yttrium scandium iridium silicide (Y2ScIr5Si2) [P4/mbm, No. 127] was studied in DFT-r2SCAN, where its formation energy from the elements equals -1.03 eV atom⁻¹.
Within DFT-r2SCAN, CaPtAl intermetallic [Pnma, No. 62] is found to have a formation energy from the elements of -1.03 eV atom⁻¹.
Within DFT-r2SCAN, Ni3GaAl2 intermetallic [P6/mmm, No. 191] is found to have a formation energy from the elements of -0.47 eV atom⁻¹.
lithium zinc nitride (LiZnN) [P63mc, No. 186] was studied in rev-vdW-DF2, where its formation energy from the elements equals -0.28 eV atom⁻¹. When LiZnN (F-43m) is measured, the formation enthalpy is -137 kJ/mol (powder, high-temperature oxide melt drop solution calorimetry).
Ni4PdGaAs [P4/mmm] was studied in DFT-r2SCAN, where its formation energy from the elements equals -0.32 eV atom⁻¹.
Within r2SCAN+rVV10, Li3 O2 P1 S2 [Pbca, No. 61] is found to have a formation energy from the elements of -1.83 eV atom⁻¹.
Na2CaHg intermetallic [Pmmn, No. 59] was studied in r2SCAN+rVV10, where its formation energy from the elements equals -0.20 eV atom⁻¹.
CeNi4Ga intermetallic [Cmmm, No. 65] was studied in DFT-PBEsol, where its formation energy from the elements equals -0.47 eV atom⁻¹.